Crystal, Symmetry, System, measured, Method, Remark, Result
BaPbSn2O6, "R32, #155", -, -, TASK, -, electron effective mass 0.34 m_e
LaSiBi2, "P4/mmm, #123", -, -, PET-OMat-S (machine-learned potential), -, lowest optical phonon at the zone centre (negative if imaginary) 65.73 cm⁻¹
Sc2InS, "R3m, #160", -, -, RPA@r2SCAN, -, formation energy -1.25 eV/atom
Ga6AsP5, C222, -, -, HSE06, -, calculated band gap 2.16 eV
HfZrTaTe6, "R3, #146", -, -, rev-vdW-DF2, -, density of states within about 0.2 eV of the Fermi level 0.537 states/eV per atom
L10 FePt, "P4/mmm, #123", at 2 GPa, "FePt (L1_0, P4/mmm) at ambient pressure: magnetic anisotropy constant 7 MJ/m³ (uniaxial); FePt (P4/mmm): ordered moment 2.8 μB (for Fe, by neutron diffraction, on a bulk sample)", PBEsol, -, density of states within about 0.2 eV of the Fermi level 0.635 states/eV per atom; mean Fermi velocity 5.048 10⁵ m/s; spin polarisation near the Fermi level -34.27 %; largest spin moment on one atom 2.819 μB; magnetocrystalline anisotropy (positive for an easy axis) 1.491 meV/atom; magnetocrystalline anisotropy per volume (positive for an easy axis) 17.99 MJ/m³
ordered Mg0.5Hg0.5O, "Pmmn, #59", -, -, SevenNet-l3i5 (machine-learned potential), -, formation energy -1.35 eV/atom
BeZnSi2P4, Ama2, -, -, PET-MAD-S 1.6 (machine-learned potential), -, shear modulus (Hill average) 57.35 GPa; Young's modulus (Hill average) 140.6 GPa; highest zone-centre vibration of the computed cell 627.0 cm⁻¹; energy relative to the I-4 order 58.31 meV/atom; Poisson's ratio (Hill average) 0.225; longitudinal speed of sound in a polycrystal 7.410 km/s
MgRu2CoC, "P4/mmm, #123", -, -, rev-vdW-DF2, -, formation energy 0.02 eV/atom
Na5NpO6, "C2/m, #12", +1.5% biaxial strain in the (100) plane, -, DD-RSH-CAM, -, calculated smallest direct gap 5.641 eV
Pt2CoAl3, "P4/mmm, #123", -, -, LDA, doubtful: it includes the strain energy of another functional's geometry, formation energy -0.83 eV/atom
UPt4B, "P6/mmm, #191", "+1.5% biaxial strain in the (11-20) plane, other dimensions held", -, rMS-RPBEl, "doubtful: the cells may be in different spin or electronic states, so their differences needn't come from the stated change", density of states within about 0.4 eV of the Fermi level 0.923 states/eV per atom; spin polarisation near the Fermi level 63.46 %; largest spin moment on one atom 2.236 μB
HgSnAs, "C2, #5", -, -, PET-OMat-S (machine-learned potential), -, formation energy 0.09 eV/atom
CoRuP2, "P2_1/m, #11", -, -, PBEsol, -, formation energy -0.66 eV/atom
CoGe2, I4/mcm, -, -, r²SCAN, -, volume 13.7 Å³/atom
Fe2RuMn3Ni2, "R3m, #160", -, -, PBEsol, doubtful, magnetic moment 0.46 μB/atom
Ta2GeSeTe, "P3m1, #156", -, -, r2SCAN+rVV10, -, density of states within about 0.2 eV of the Fermi level 0.313 states/eV per atom
HfZrMn3Ge4, "Fmm2, #42", -, -, r²SCAN, -, magnetic moment 0.64 μB/atom
BaAgPO4, "I-4, #82", -, -, MGGAC, -, onset of strong absorption (10 per μm) 6.193 eV; reflectance at 589 nm 5.823 %; refractive index at 589 nm 1.636; extinction coefficient at 589 nm 0.000; refractive index at 193 nm 2.080; extinction coefficient at 193 nm 0.267
MoRu4Ge3, I4/mmm, -, -, LDA, doubtful: it includes the strain energy of another functional's geometry, formation energy -0.07 eV/atom
CaPt5, "P6/mmm, #191", -, -, PBEsol, -, volume 17.8 Å³/atom
TaTi2S2Se4, P3m1, -, -, rev-vdW-DF2, -, formation energy -1.06 eV/atom
Ir2CoPdSi2, "P3m1, #156", "-3% biaxial strain in the (0001) plane, other dimensions held", -, HSEsol, doubtful, "energy relative to the unstrained cell 48.28 meV/atom; mean in-plane stress, positive in tension -20.73 GPa"
SrPd2Pb2, "P4/nmm, #129", -, -, PET-MAD-S 1.6 (machine-learned potential), -, formation energy -0.55 eV/atom